formula; space group; system; method; remark; calculated bandgap [eV]; expt.
LaAu; Pnma; -; AM05; -; 0.00; -
Rb₃SbBr₆; Fm-3m; at 3 GPa; HSE06@PBE; -; 3.49; -
ZrMg₂Ga; I4/mmm; keeping the ZrIn₂Ga lattice; HSE06 hybrid DFT; -; 0.00; -
Hf5MoCo4; P4/mmm; +1.5% shear strain between [100] and [001]; r2SCAN meta-GGA; -; 0.00; -
Rb₂PbSe₂; Ibam; keeping the Rb₂PbTe₂ lattice; HSE06 hybrid DFT; -; 2.07; -
Ti₄ZnRh; P4/nmm; +1.5% uniaxial deformation along [110], cell otherwise fixed; r2SCAN meta-GGA; -; 0.00; -
NaLa2TaO6; P21/c; +3% shear strain between [010] and [001]; HSE06 hybrid DFT; -; 5.69; -
CsCl-type CoSi; Pm-3m; +0.5% uniaxial strain along [111]; DFT (PBEsol); -; 0.00; -
NbCo8; I4/mmm; on the lattice of NbRu8; r2SCAN meta-GGA; -; 0.00; -
Cd₂In₃MnS₈; R-3m; keeping the Mg₂In₃MnS₈ lattice; HSE06 hybrid DFT; -; 0.00; -
HfTa2C; Cmmm; +2% uniaxial strain along [100]; DFT-LDA; -; 0.00; -
NiCu₃Al; I4mm; -; PBEsol+SOC; -; 0.00; -
TaVPd; P4mm; at 3 GPa; SG4; -; 0.00; -
MgIr₂Ga₂; P4/mbm; at 1.5 GPa; DFT (PBEsol); -; 0.00; -
InTaO₄; C2; -; LC-ωPBE; doubtful: the run may have ended in a false, metastable or unconverged electronic or spin state; 10.11; -
LaNiO₃; R-3c; +1.5% (0001) biaxial strain; BLYP; -; 0.00; unstrained LaNiO3 (R-3c): band gap = 0 eV (a metal, no gap)
Ca3RhO6; Fm-3m; -; r2SCAN meta-GGA; -; 0.00; -
ScAgCu2F8; I-4; +3.6% biaxial strain in the (001) plane; PBE0; -; 4.04; -
NiGe₄; P3₁21; -; PBEsol+DMFT; -; 0.00; -
C₂H₇ClN₄O₄Te; P-1; -; HISS; -; 3.63; -
HfW₄Si₃C₈; P3m1; -; HSE06 hybrid DFT; -; 0.00; -
Ba2ZnAl; Imm2; -1.5% biaxial strain in the (100) plane; r2SCAN meta-GGA; -; 0.00; -
LaFCl2; R3m; +1% uniaxial strain along [1-100]; DFT-LDA; -; 4.05; -
rock-salt TiC; Fm-3m; -; SCAN; -; 0.00; -